DFT results

Sn₃SSeTe (space group P3m1) was studied in MS2, where its mean atomic volume equals 27.0 Å^3/atom.

In the lab, Ba2YNbO6 (Fm-3m) shows a volume of 14.99 Å³/atom (diffraction). Ba2YNbO6 (space group P4/mmm) (P4/mmm order with 33% unlike pairs) was studied in revPBE, where its mean atomic volume equals 16.1 Å^3/atom.

Ru2PbSi (space group P21) was studied in MACE-MPA-0 (machine-learned potential), where its mean atomic volume equals 16.6 Å^3/atom.

Within MEAM (force field), Mn<sub>2</sub>FeCo<sub>3</sub>Ni<sub>6</sub> (space group Pmm2, no. 25) is found to have a mean atomic volume of 11.3 Å^3/atom.

MgZnO<sub>2</sub> (space group P3m1, no. 156) was studied in DFT (PBEsol), where its mean atomic volume equals 11.9 Å^3/atom.

As measured, Cu2O (Pn-3m) has a volume of 12.96 Å³/atom (diffraction). cuprite (copper(I) oxide) was studied in MACE-MPA-0 (machine-learned potential), where its mean atomic volume equals 13.2 Å^3/atom.

InLiO (space group P4/mmm) was studied in SevenNet-l3i5 (machine-learned potential), where its mean atomic volume equals 13.5 Å^3/atom.

In experiments on unstrained CuGaSe2 (I-42d), the volume is 21.76 Å³/atom (293 K, diffraction). chalcopyrite copper gallium diselenide ([001] axis strained uniaxially by -0.5%) was studied in PET-OMAD-S+D3(BJ) (machine-learned potential), where its mean atomic volume equals 20.8 Å^3/atom.